Computed values

When Au2GaBC2 (P-6m2) is calculated with PBEsol (remark: doubtful), the formation energy per atom is 1.06 eV/atom.
We ran PBE+D3(BJ) on In2SeS (P63mc) and found that its direction-averaged hole mass m_h (harmonic mean) is 0.203 m₀, its VRH shear modulus G is 15.44 GPa, its Young's modulus E in the Hill approximation is 39.44 GPa, its elastic stiffness constant C11 is 69.01 GPa and its elastic stiffness constant C12 is 23.18 GPa.
When Mg2CaN2 (P-3m1) is calculated with r²SCAN+D4, the average electron effective mass is 0.25 m₀.
When InCuLa2 (P4/mmm) is calculated with MACE-MPA-0 (machine-learned potential), the lowest zone-centre optic mode frequency (negative when imaginary) is 56.62 cm-1.
When a 2D form of Bi3AsSe6 (uniaxial ε = +2.4% along the shortest lattice translation) is calculated with PBE0@PBE (remark: doubtful), the ionization potential (IP) is 6.56 eV.
We ran PBEsol on LaMg2Te3F (P-6m2) (remark: without LO-TO splitting) and found that its top zone-centre optical mode is 282 cm-1.
We ran vdW-DF-cx on Zr3Pb2CaO9 (Amm2) (uniaxial strain ε = -2% along [010]) and found that its calculated min. direct gap is 3.338 eV.
We ran HSE06@PBE on Mg2Cd2STe3 (Pmm2) and found that its calculated min. direct gap is 1.871 eV.
When Al3Ni3Zr2Hf (Amm2) (ε_biax = +4.5% in the (001) plane) is calculated with PBE, the d_max from Hf to its first coordination shell is 3.054 Å and the out-of-plane strain ε_⊥ for the (001) orientation is -3.954 %.
We ran r²SCAN+rVV10 on MoVTe2Se2 (P3m1) and found that its magnetic moment is 0.16 μ_B/atom.
When Sn5Pb4Si (R3m) is calculated with PBE, the mean density of states in a window of roughly ±0.2 eV centred on E_F is 0.231 states/eV per atom.
When TaLiO3 (C2/c) is calculated with MACE-MPA-0 (machine-learned potential), the average volume per atom is 12.5 Å^3/atom. Experimentally, TaLiO3 (R3c) has a volume of 10.56 Å³/atom (diffraction).
We ran PBE on Sb7GaP4As4 (Pmm2) and found that its formation energy per atom is 0.05 eV/atom.
When Ge2Si (Imm2) (P = 4 GPa) is calculated with HSE06, the calculated band gap is 1.02 eV.
When InS (C2/m) is calculated with PBE0, the calculated band gap is 2.10 eV. As measured, InS (orthorhombic, Pnnm) has a band gap of 1.9 eV.
We ran r²SCAN+D4 on a 2D form of HAlO2 (+1.2% in-plane uniaxial strain perpendicular to the shortest lattice vector) and found that its ionization potential (IP) is 6.10 eV.